DFT results

compound, space group, method, remark, heat of formation [eV/atom], expt.
Hf5IrIn4, No. 123, SCAN, doubtful: it includes the strain energy of another functional's geometry, -0.46, -
ordered Sn2HgS1.5Te1.5, No. 6, PBEsol, -, -0.27, -
LuRhH6, No. 166, TPSS, -, -0.30, -
VSn3S4Te4, No. 156, PBEsol, doubtful: it includes the strain energy of another functional's geometry, -0.27, -
Nb2PdTe4, No. 12, LDA, -, -0.41, -
D019 MoCo3, -, r²SCAN, -, 0.10, "formation enthalpy -21.2 kJ/mol, or -0.05493 eV/atom (298 K, solid-electrolyte emf data)"
Zn7S2Se2Te3, No. 160, PBEsol+D3(BJ), doubtful: it includes the strain energy of another functional's geometry, -0.40, -
K2SrMnV2O8, No. 164, HSE06, -, -2.53, -
Nb3Pt2, No. 139, LDA, doubtful: it includes the strain energy of another functional's geometry, -0.42, -
BaGe2P2, No. 166, LDA, doubtful: it includes the strain energy of another functional's geometry, -0.41, -
La3S4, No. 65, PET-MAD-S 1.6 (machine-learned potential), -, -2.44, La3S4 (I-43d): formation enthalpy -401 kcal/mol (298 K)
Ta2SnTe3S3, No. 8, PET-MAD-S 1.6 (machine-learned potential), doubtful: it includes the strain energy of another functional's geometry, -0.64, -
Ti3NbAl2N2, No. 156, rSCAN, doubtful: it includes the strain energy of another functional's geometry, -1.19, -
PbNb6O16, No. 38, r²SCAN, -, -2.76, -
PdNi6Ge4, No. 156, r²SCAN-L, doubtful: it includes the strain energy of another functional's geometry, -0.15, -
As4SO7, No. 2, r²SCAN+D4, doubtful: it includes the strain energy of another functional's geometry, -1.11, -
Sr4ZnCdSi4O2S12, P-4, HSE06, -, -1.63, -
SrPbHf2O6, No. 44, MACE-MPA-0 (machine-learned potential), -, -3.15, -
Sc2NiCu2, I4/mmm, PBEsol, -, -0.34, -
Ti2MnIr2PdAl2, No. 115, RPA@r²SCAN, -, -0.86, -
ordered ScAl0.5In0.5Se3, No. 8, MS1, doubtful: it includes the strain energy of another functional's geometry, -1.19, -
ordered ZrPtSi0.25Ge0.75, No. 6, HSE06, -, -1.22, -
Ta2Ir5RuGe4, I4/mmm, PBEsol, -, -0.32, -
titanium trialuminide (TiAl3), No. 225, MACE-MPA-0 (machine-learned potential), -, 0.07, TiAl3 (I4/mmm): formation enthalpy -145.2 kJ/mol (from fcc Al and alpha-Ti)